{"formula": "Sb2SiO5", "sg": "Cmc21", "xc": "DFT (LDA)", "directionally averaged hole effective mass (harmonic mean) [mₑ]": 1.123}
{"formula": "ordered CdSe0.5Te0.5", "sg": "R3m", "case": "+2% isotropic strain within the (0001) plane", "xc": "DFT-PBEsol", "theoretical Eg [eV]": 0.23}
{"formula": "SSb6Te8", "case": "nanosheet, in-plane strain: +2.4%, biaxial", "xc": "DFT-PBEsol", "strain energy [meV per atom]": 7.928, "average in-plane stress (tensile positive) [N/m]": 1.688}
{"formula": "CoFeMn", "sg": "I4mm", "xc": "MACE-MPA-0 (machine-learned potential)", "isotropic shear modulus μ (Hill approximation) [GPa]": 65.95, "VRH Young's modulus [GPa]": 160.2, "single-crystal elastic constant C11 [GPa]": 213.2, "single-crystal elastic constant C12 [GPa]": -34.16, "single-crystal elastic constant C13 [GPa]": 93.23, "single-crystal elastic constant C33 [GPa]": 148.4}
{"formula": "HNaSe", "sg": "Pbcm", "xc": "DFT-PBEsol", "remark": "doubtful", "directionally averaged hole effective mass (harmonic mean) [mₑ]": 0.598}
{"formula": "MoS4Se2W2", "sg": "P3m1", "case": "ε_[0001] = -2%, uniaxial", "xc": "PBE+D3(BJ)", "remark": "doubtful", "average electron effective mass [mₑ]": 0.63}
{"formula": "ordered Cd0.2Hg0.2Zn0.6S", "sg": "R3m", "case": "-0.75% isotropic strain within the (11-20) plane", "xc": "DFT-PBEsol", "volume [Å³/atom]": 21.3}
{"formula": "InTe", "sg": "Pnnm", "xc": "DFT (LDA)", "volume [Å³/atom]": 29.5, "observed": "InTe (Fm-3m): volume = 29.22 Å³/atom (diffraction)"}
{"formula": "ordered Mg0.5Zn0.5Se", "sg": "P3m1", "case": "ε_[0001] = +2.25%, uniaxial", "xc": "PBEsol+D3", "strain energy [meV per atom]": 2.513, "applied uniaxial stress (σ > 0 for tension) [GPa]": 1.641}
{"formula": "O6PtSr4", "sg": "R-3c", "case": "ε_[1-100] = -2%, uniaxial", "xc": "SevenNet-0 (machine-learned potential)", "strain energy [meV per atom]": 2.066, "applied uniaxial stress (σ > 0 for tension) [GPa]": -2.208}
{"formula": "BrPb2Sb", "sg": "P3m1", "xc": "DFT-r2SCAN", "volume [Å³/atom]": 38.7}
{"formula": "CrMn3NaO8", "sg": "P-1", "xc": "PET-OMat-S (machine-learned potential)", "lowest zone-center optical phonon frequency (negative if imaginary) [cm⁻¹]": -59.59}
{"formula": "CoRh", "sg": "P3m1", "xc": "DFT-PBE", "remark": "doubtful: it includes the strain energy of another functional's geometry", "formation enthalpy [eV atom⁻¹]": 0.09}
{"formula": "As2Ga5InP4", "sg": "Cm", "xc": "HSE06@PBE", "theoretical Eg [eV]": 1.59}
{"formula": "ordered Hf0.5Zr0.5Se2", "case": "nanosheet, uniaxial Δa/a0 = +2%, with a the shortest lattice vector", "xc": "rVV10", "E_vac − E_CBM [eV]": 5.12}
{"formula": "Zn4SnSiO8", "sg": "I-4", "case": "-1% biaxial strain in the (110) plane", "xc": "rigid-ion Morse (force field)", "lowest zone-center optical phonon frequency (negative if imaginary) [cm⁻¹]": 92.02}
{"formula": "ordered Mg0.5Zn0.5O", "sg": "R-3m", "case": "+2.4% (0001) biaxial strain, out-of-plane dimension fixed", "xc": "DFT-PBEsol", "strain energy [meV per atom]": 13.07, "⟨σ∥⟩ (tension positive) [GPa]": 9.081}
{"formula": "silicon (Si)", "xc": "SCC-DFTB (tight binding)", "isotropic shear modulus μ (Hill approximation) [GPa]": 61.96, "VRH Young's modulus [GPa]": 153.5, "energy difference ΔE with respect to the Cmcm phase [meV per atom]": -128.9, "Poisson's ratio (Hill)": 0.238, "empirical Vickers hardness estimate [GPa]": 9.356, "observed": "shear modulus = 65 GPa, Young's modulus = 165 GPa, Poisson's ratio = 0.28 (diamond cubic, 300 K, (100) orientation), microindentation hardness = 1150 kgf/mm²"}
{"formula": "wurtzite silicon carbide", "xc": "revPBE", "remark": "doubtful: it includes the strain energy of another functional's geometry", "formation enthalpy [eV atom⁻¹]": -0.27, "observed": "SiC (phase not stated): formation enthalpy = -62.76 kJ/mol (298 K)"}
{"formula": "Mn2Pd3Ni3", "sg": "P4mm", "xc": "DFT-PBEsol", "mass density [g/cm^3]": 9.979, "mean NN distance [angstrom]": 2.532, "cell parameter a [angstrom]": 3.724, "c-axis length [angstrom]": 7.262, "average distance from the Pd site to its 12 nearest neighbors [angstrom]": 2.663}
{"formula": "ISe8Ta2", "sg": "I422", "case": "+0.8% isotropic strain within the (001) plane", "xc": "DFT-PBEsol", "volume [Å³/atom]": 26.7}
{"formula": "BInN2", "sg": "R3m", "xc": "GW (G₀W₀@PBE)", "theoretical minimum direct band gap [eV]": 1.628}
{"formula": "FeCoS2", "sg": "R-3m", "xc": "DFT-PBEsol", "cell parameter a [angstrom]": 3.295, "c-axis length [angstrom]": 16.50, "mass density [g/cm^3]": 5.744, "mean NN distance [angstrom]": 2.316}
{"formula": "pyrite-type SiAs2", "sg": "Pa-3", "xc": "PBE+D3", "volume [Å³/atom]": 18.7, "observed": "volume = 18.21 Å³/atom (diffraction)"}
{"formula": "beta-silicon nitride", "case": "+1.6% isotropic strain within the (0001) plane", "xc": "DFT-PBEsol", "volume [Å³/atom]": 10.7, "observed": "unstrained Si3N4 (P63/m): volume = 10.40 Å³/atom (295 K, diffraction)"}
{"formula": "Ru2TaTi", "sg": "P4/mmm", "case": "-1% isotropic strain within the (110) plane", "xc": "PET-MAD-S 1.6 (machine-learned potential)", "strain energy [meV per atom]": 3.000, "⟨σ∥⟩ (tension positive) [GPa]": -3.146}
{"formula": "half-Heusler FeSbTa", "xc": "WC", "remark": "without LO-TO splitting", "highest Γ-point phonon frequency [cm⁻¹]": 277}
{"formula": "ordered Mg2Ge0.5Si0.5O4", "sg": "P3m1", "xc": "MACE-MPA-0 (machine-learned potential)", "isotropic shear modulus μ (Hill approximation) [GPa]": 57.22, "VRH Young's modulus [GPa]": 145.7, "single-crystal elastic constant C11 [GPa]": 153.3, "single-crystal elastic constant C12 [GPa]": 73.49, "single-crystal elastic constant C13 [GPa]": 58.09, "single-crystal elastic constant C33 [GPa]": 311.9}
{"formula": "cubic strontium molybdate(IV)", "xc": "PW91", "volume [Å³/atom]": 12.8}
{"formula": "ordered Al0.5Sc0.5N", "sg": "P3m1", "xc": "DFT-PBEsol", "average electron effective mass [mₑ]": 0.37}
{"formula": "SSeTi", "case": "nanosheet, +1.2% in-plane uniaxial strain perpendicular to the shortest lattice vector", "xc": "DFT-r2SCAN", "DOS within ~0.2 eV of EF [states/eV per atom]": 0.177, "strain energy [meV per atom]": 0.989, "in-plane uniaxial stress (+ tensile, − compressive) [N/m]": 0.873}
{"formula": "zirconium tetrachloride (ZrCl4)", "sg": "P2/c", "xc": "TPSS", "theoretical minimum direct band gap [eV]": 3.770}